DFT results

rhombohedral TiTa<sub>2</sub>NbN<sub>4</sub> (space group R3m, no. 160), 8 GPa
functional: r²SCAN+SOC
density of states within about 0.2 eV of the Fermi level: 0.409 states/eV per atom

tetragonal MnFe<sub>2</sub>PdNi<sub>8</sub> (space group P4mm, no. 99), uniaxial [001] strain of +0.75%
functional: GGA-PBE
magnetic moment: 1.19 μB/atom

orthorhombic W<sub>3</sub>GeV<sub>5</sub> (space group Fmm2, no. 42)
functional: GGA-PBE
density of states within about 0.2 eV of the Fermi level: 1.036 states/eV per atom

trigonal In<sub>5</sub>Al<sub>3</sub>N<sub>4</sub>P<sub>4</sub> (space group P3m1, no. 156), biaxially strained by +3% in the (0001) plane
functional: PET-OMAD-S+D3(BJ) (machine-learned potential)
volume: 18.5 Å³/atom

tetragonal Cu<sub>2</sub>InGaSe<sub>4</sub> (space group I-4, no. 82), biaxially strained by +1.5% in the (110) plane, cell otherwise fixed
functional: GGA-PBE
energy relative to the unstrained cell: 4.045 meV/atom
mean in-plane stress, positive in tension: 1.868 GPa

rhombohedral InGa<sub>3</sub>O<sub>6</sub> (space group R-3, no. 148), ordered R-3 structure with 12% unlike-atom pairs
functional: HSE06@PBE
calculated band gap: 3.75 eV
observed: (In0.25Ga0.75)2O3 (alloy): band gap 4.55 eV (PLD film)

wurtzite GaN
functional: PET-OMat-S (machine-learned potential)
shear modulus (Hill average): 116.6 GPa
Young's modulus (Hill average): 285.0 GPa
elastic constant C11: 340.8 GPa
elastic constant C12: 104.1 GPa
elastic constant C13: 70.57 GPa
elastic constant C33: 366.5 GPa
observed: shear modulus 118 GPa, Young's modulus 320 GPa, C11 390 GPa (wurtzite, single crystal, bulk), C12 141 GPa (wurtzite, 300 K), C13 110 GPa (wurtzite, 298 K), C33 398 GPa (wurtzite, single crystal, bulk)

Si3As4 (space group P31c), -3.6% biaxial strain in the (0001) plane
functional: PET-MAD-S 1.6+D3(BJ) (machine-learned potential)
remark: without LO-TO splitting
highest zone-center phonon: 453 cm-1

rhombohedral PbSnNCl (space group R3m, no. 160)
functional: PET-MAD-S 1.6 (machine-learned potential)
volume: 22.6 Å³/atom

GaAlO3 (space group R3c)
functional: r²SCAN
electron effective mass: 0.34 m_e

orthorhombic InGaPSb (space group Pmm2, no. 25), biaxially strained by +1.2% in the (100) plane
functional: GGA-PBE
lattice constant a: 4.225 Å
lattice constant b: 4.368 Å
lattice constant c: 6.197 Å
density: 4.897 g/cm³
mean distance to the nearest neighbour: 2.572 Å
shortest distance from Sb to its first shell of neighbours: 2.681 Å

monoclinic Ga<sub>4</sub>PAsSb<sub>2</sub> (space group Pm, no. 6)
functional: PBE+D3
formation energy: -0.25 eV/atom

rhombohedral Hg<sub>2</sub>Cd<sub>3</sub>S<sub>4</sub>Se (space group R3m, no. 160)
functional: HSE
calculated smallest direct gap: 0.810 eV

monoclinic YScSi<sub>2</sub>O<sub>7</sub> (space group C2/m, no. 12), ordered C2 structure with 67% unlike-atom pairs
functional: GGA-PBEsol
formation energy: -3.31 eV/atom

L12 Ni<sub>3</sub>Si
functional: LDA
remark: doubtful
density of states within about 0.2 eV of the Fermi level: 0.439 states/eV per atom

ZrSnSe<sub>4</sub>, free-standing 2D crystal, isotropic in-plane strain of +0.8%
functional: PET-OMAD-S (machine-learned potential)
energy relative to the unstrained cell: 1.114 meV/atom
mean in-plane stress, positive in tension: 0.529 N/m

orthorhombic Na<sub>2</sub>LiS<sub>3</sub> (space group Amm2, no. 38)
functional: PBE+D3
remark: doubtful: it includes the strain energy of another functional's geometry
formation energy: -0.94 eV/atom

WSnS4 (space group I-4)
functional: MACE-MPA-0 (machine-learned potential)
remark: without LO-TO splitting
highest zone-center phonon: 444 cm-1

MoSTe (space group P63mc)
functional: GGA-PBEsol
remark: doubtful: it includes the strain energy of another functional's geometry
formation energy: -0.60 eV/atom

hexagonal Cd<sub>4</sub>Ca<sub>4</sub>As<sub>3</sub>PCl<sub>4</sub> (space group P-6m2, no. 187), biaxially strained by -0.5% in the (0001) plane
functional: GGA-PBE
strain normal to the (0001) plane: 0.125 %

monoclinic SnGe<sub>2</sub>Se<sub>3</sub> (space group C2/m, no. 12)
functional: MACE-MPA-0 (machine-learned potential)
formation energy: -0.28 eV/atom

hexagonal WS<sub>2</sub> (space group P6<sub>3</sub>/mmc, no. 194), uniaxial [11-20] strain of +3%
functional: PBE+D3(BJ)
energy relative to the unstrained cell: 10.78 meV/atom
uniaxial stress, positive in tension: 6.377 GPa

anti-Ruddlesden-Popper Ca<sub>4</sub>P<sub>2</sub>O, biaxially strained by +2.25% in the (110) plane, cell otherwise fixed
functional: LDA
static dielectric constant: 36.8

trigonal TaWMo<sub>3</sub>N<sub>5</sub> (space group P3m1, no. 156)
functional: MS2
remark: doubtful: it includes the strain energy of another functional's geometry
formation energy: -0.44 eV/atom

rhombohedral NiZnSe<sub>2</sub> (space group R-3m, no. 166), biaxially strained by -2.4% in the (0001) plane
functional: GGA-PBE
remark: without LO-TO splitting
highest zone-center phonon: 209 cm-1

Cu2MnTiTe4 (space group I-42m), at 4 GPa
functional: GGA-PBEsol
largest spin moment on one atom: 3.917 μB

tetragonal TiCo<sub>3</sub> (space group I4/mmm, no. 139)
functional: PET-OMat-S (machine-learned potential)
volume: 11.6 Å³/atom
observed: TiCo3 (Pm-3m): volume 11.38 Å³/atom (diffraction)

rock-salt NaBr
functional: GGA-PBEsol
elastic constant C44: 9.34 GPa
Poisson's ratio (Hill average): 0.263
longitudinal speed of sound in a polycrystal: 3.400 km/s
transverse speed of sound in a polycrystal: 1.928 km/s
elastic Debye temperature: 215.3 K
observed: C44 10.15 GPa (single crystal, 298 K), Poisson's ratio 0.26, longitudinal speed of sound 3.33 km/s (298 K), transverse speed of sound 1.912 km/s (NaCl structure, polycrystal, derived from elastic constants and density, VRH average), Debye temperature 224 K (calorimetric, from low-temperature T^3 dependence)

trigonal HgZnSe<sub>2</sub> (space group P3m1, no. 156)
functional: r²SCAN
volume: 26.1 Å³/atom

monoclinic HfSnCl<sub>8</sub> (space group P2, no. 3), uniaxial [100] strain of -4.5%
functional: PBE+D3(BJ)
remark: doubtful
electron effective mass: 3.42 m_e

paraelectric hexagonal YMnO<sub>3</sub>, biaxially strained by +2% in the (10-10) plane, cell otherwise fixed
functional: PET-OMat-S (machine-learned potential)
energy relative to the unstrained cell: 10.84 meV/atom
mean in-plane stress, positive in tension: 6.434 GPa

wurtzite ZnO (space group P6<sub>3</sub>mc, no. 186), uniaxial [0001] strain of +0.5%
functional: HSE06@PBE
calculated band gap: 2.43 eV
observed: unstrained ZnO (P63mc): band gap 3.3 eV (298 K)